Calculated properties

Formula & Symmetry & System & Theory & Remark & Result & observed \\
\hline
Al$_6$Ga$_4$PdAgLi$_6$ & P-62m, hexagonal & - & HSE06 & - & calculated E$_{gap}$ 0.00 eV & - \\
Ba2CoN2 & I4/mmm & (001) surface, 19.0 Å film & PBEsol & - & magnetization M 0.20 Bohr magnetons per atom & - \\
L12 Pd$_3$Fe & - & Ni at the Fe position (Ni$_{\mathrm{Fe}}$), 12.5% Ni & PBEsol & - & unit cell dimension a 3.821 Å; ⟨d⟩ from the doped site to its 12 NNs 2.704 Å; per-atom volume change ΔV/V$_0$ -0.402 % & - \\
Mo$_5$W$_2$Ta & I4/mmm, tetragonal & - & HSE06 & - & density of states N(E) averaged over approximately E$_F$ ± 0.4 eV 0.383 states/eV per atom & - \\
PdCoB$_2$ & P2$_1$/c, monoclinic & - & PET-OMat-S (machine-learned potential) & - & volume 9.2 Å^3/atom & - \\
Ni$_2$Ir$_5$Fe$_2$(001) surface & C2/m, monoclinic & 11.1 Å film & r2SCAN & not the ground state & magnetization M 0.80 Bohr magnetons per atom & - \\
CoZrSi(001) surface & Pnma, orthorhombic & 10.6 Å film & HSE06 & doubtful: it includes the strain energy of another functional's geometry & surface energy per unit area 2.77 J/m2 & - \\
Rh$_3$Sr$_2$Sb$_4$(001) surface & Fmmm, orthorhombic & 13.3 Å film & r2SCAN & - & work function 3.60 eV & - \\
Ca2Pd2Cu & Immm & neutral Ca vacancy, 30-atom cell, from the pure elements & HSE06 & doubtful: it includes the strain energy of another functional's geometry & defect formation enthalpy ΔH$_f$ 2.36 eV & - \\
CaCu2Al2 & P4/nmm & (100) surface, 6.2 Å film & MS-PBEl & doubtful & density of states N(E) averaged over approximately E$_F$ ± 0.2 eV 0.452 states/eV per atom & - \\
CoZr$_3$Si$_2$ & Pnma, orthorhombic & - & r2SCAN+rVV10 & doubtful: it includes the strain energy of another functional's geometry & enthalpy of formation -0.80 eV/atom & - \\
ordered Cd$_{0.2}$Hg$_{0.8}$Te(100) surface & Imm2, orthorhombic & 4.6 Å film & r2SCAN & - & calculated direct band gap 1.685 eV & bulk Cd0.2Hg0.8Te (alloy, F-43m): band gap 0.15 eV (295 K, standard empirical value) \\
Hg$_4$Mg$_3$CaAs$_4$ & P1, triclinic & - & PBEsol & - & average distance from Mg to its 9 nearest neighbors 3.135 Å & - \\
ZnBaCl$_4$ & Pbcn, orthorhombic & neutral vacancy on the Ba sublattice (V$_{\mathrm{Ba}}$), 24-atom cell & SOGGA & - & total magnetization of the cell 1.996 μ_B; maximum spin magnetic moment on a single atom 0.213 μ_B & - \\
NiPd$_3$Co$_2$ & P3m1, trigonal & - & PET-OMat-S (machine-learned potential) & - & elastic constant C$_{44}$ 42.23 GPa; Poisson's ratio ν$_H$ in the Hill approximation 0.354; longitudinal wave velocity of the polycrystalline aggregate 4.951 km s⁻¹; polycrystalline shear wave velocity 2.356 km s⁻¹; Debye temperature (elastic) 333.4 K & - \\
Al3InO4 & Amm2 & - & HSE06 & - & calculated E$_{gap}$ 3.10 eV & - \\
HgTeSe$_2$ & C2/m, monoclinic & neutral vacancy on the Te sublattice (V$_{\mathrm{Te}}$), 36-atom cell, from the pure elements & r2SCAN+D3(BJ) & doubtful & defect formation enthalpy ΔH$_f$ 1.01 eV & - \\
Zr$_4$Hf$_2$Sc(11-20) surface & R-3m, rhombohedral & 7.9 Å film & r2SCAN & - & density of states N(E) averaged over approximately E$_F$ ± 0.2 eV 0.957 states/eV per atom & - \\
PtIr$_3$Y$_2$Si$_4$ & P-4m2, tetragonal & neutral vacancy on the Ir sublattice (V$_{\mathrm{Ir}}$) (4-fold site), 30-atom cell & PBEsol & - & density of states N(E) averaged over approximately E$_F$ ± 0.4 eV 0.472 states/eV per atom & - \\
Pd$_3$Se & P1, triclinic & neutral vacancy on the Se sublattice (V$_{\mathrm{Se}}$), 32-atom cell & HSE06 & - & density of states N(E) averaged over approximately E$_F$ ± 0.4 eV 0.418 states/eV per atom & - \\
NbK$_2$Cl$_2$Br$_4$ & C2/m, monoclinic & - & TM & doubtful: it includes the strain energy of another functional's geometry & enthalpy of formation -1.57 eV/atom & - \\
cobalt(0001) surface & P6/mmm, hexagonal & 6.4 Å film & LDA & - & density of states N(E) averaged over approximately E$_F$ ± 0.2 eV 1.272 states/eV per atom; electron spin polarization in an energy window around E$_F$ -65.29 %; maximum spin magnetic moment on a single atom 1.697 μ_B; magneto-crystalline anisotropy energy per atom (positive values indicate an easy axis) -0.146 meV/atom; magnetocrystalline anisotropy energy per unit film area (positive for an easy axis) -1.454 mJ/m²; orbital part of the moment on the most strongly magnetic element 0.069 μ_B & - \\
Ni$_2$SrSi$_2$ & I4/mmm, tetragonal & neutral vacancy on the Ni sublattice (V$_{\mathrm{Ni}}$), 25-atom cell & HSE06 & - & density of states N(E) averaged over approximately E$_F$ ± 0.4 eV 0.412 states/eV per atom & - \\
ordered AlAs$_{0.5}$Sb$_{0.5}$(110) surface & Amm2, orthorhombic & 7.7 Å film & r2SCAN & - & density of states N(E) averaged over approximately E$_F$ ± 0.2 eV 0.126 states/eV per atom & - \\